With PET-OMat-S (machine-learned potential), we obtain for tetragonal GeSb₂Se₄ (I4̄m2) a ΔHf of -0.15 eV atom⁻¹.

Calculations on ZnSiAs2 (P3m1) with DFT-PBE yield a volume of 22.8 A^3/atom.

Calculations on orthorhombic PbCd₄Se₅ (Imm2) (+0.75% (010) biaxial strain) with WC yield a CBM effective mass of 0.70 m_e.

With HSE06@PBE, we obtain for In4AlGa3P6As2 (Pm) a calculated smallest direct gap of 0.834 eV.

With DFT-PBE, we obtain for trigonal Ta₄WNbC₆ (P3m1) a ΔHf of -0.51 eV atom⁻¹.

Calculations on cubic Na₂ReCl₆ (Fm3̄m) with DFT-PBEsol yield a volume of 24.3 A^3/atom.

Calculations on monoclinic ZrGeSi₂O₈ (C2) (C2 chemical order, 50% hetero-pairs) with DFT-PBE (remark: doubtful: it includes the strain energy of another functional's geometry) yield a ΔHf of -2.59 eV atom⁻¹.

Calculations on tetragonal BaSr₂CrO₅ (I4/mcm) with DFT-r2SCAN yield a net magnetization of 0.22 μB per atom.

With DFT-r2SCAN, we obtain for monoclinic CuAl₇ (C2/m) (-1.2% (001) biaxial strain) a mean density of states in a window of roughly ±0.2 eV centred on EF of 0.346 states/eV per atom, an E_strain of 2.593 meV per atom and an average of the two in-plane principal stresses (tension taken as positive) of -2.377 GPa.

Calculations on hexagonal InAlO₃ (P6₃/mmc) (+2% (101̄0) biaxial strain) with DFT-r2SCAN yield a minimum optical phonon frequency ω_min at the Γ point (imaginary modes negative) of 92.03 cm-1.

Calculations on rhombohedral Zn₄P₃ (R3̄m) with optB88-vdW yield a mean density of states in a window of roughly ±0.2 eV centred on EF of 0.485 states/eV per atom.

Measurements on BaCu (P63/mmc) find a = 4.499, c = 16.25 Å. With DFT-PBE, we obtain for hexagonal BaCu (P6₃/mmc) a lattice parameter along the a axis of 4.486 Å, a c of 16.73 Å, a calculated density of 4.574 g/cc, a ⟨dNN⟩ of 2.964 Å and a min. NN distance for Cu of 2.590 Å.

Experiment gives SiC (P3m1) a volume of 10.34 Å³/atom (diffraction). Calculations on 19H-silicon carbide with DFT-r2SCAN yield a volume of 10.3 A^3/atom.

With DFT (LDA), we obtain for tetragonal Pb₂CGe (P4̄m2) (under +2.25% shear between [001] and [100]) a mean density of states in a window of roughly ±0.2 eV centred on EF of 0.305 states/eV per atom, an E_strain of 0.985 meV per atom and a shear stress σs of 0.572 GPa.

Calculations on a freestanding sheet of magnesium dichloride (MgCl₂) with DFT-r2SCAN yield an ionization potential of 8.64 eV.

With PBE+D3, we obtain for AgNO3 (R3m) a calculated smallest direct gap of 2.194 eV.

Calculations on SnSiO4 (F-43m) with DFT-PBEsol (remark: without LO-TO splitting) yield a top zone-centre optical mode of 1080 cm-1.

With DFT-PBEsol, we obtain for LiRhAl2 (Fm-3m) (+2% biaxial strain in the (001) plane, other dimensions held) (remark: without LO-TO splitting) a top zone-centre optical mode of 434 cm-1.

Calculations on monoclinic La₄Y₂O₉ (C2/m) with LAK yield a hole effective mass mh* harmonically averaged over directions of 1.912 m_e.

Calculations on tetragonal ordered Hf₀.₇₅Zr₀.₂₅O₂ (I4̄2m) (uniaxially strained by +3% along [001]) with DFT-PBEsol yield a mean transverse strain ε_trans of -0.320 %.

With DFT-PBEsol, we obtain for Ca2ZrTeO6 (C2/m) (remark: doubtful: it includes the strain energy of another functional's geometry) a ΔHf of -2.55 eV atom⁻¹.

With LAK, we obtain for rhombohedral CaMgOS (R3m) (at p = 7.5 GPa) a calculated bandgap energy of 3.30 eV.

Calculations on hcp niobium metal with SevenNet-0 (machine-learned potential) (remark: without LO-TO splitting) yield a top zone-centre optical mode of 170 cm-1.

In experiments on YNbO4 (C2/c) at ambient pressure, the optical gap is 4.3 eV (luminescence excitation spectrum). With HSE03, we obtain for tetragonal yttrium niobate (YNbO₄) (P4̄m2) (at p = 6 GPa) a calculated bandgap energy of 2.82 eV.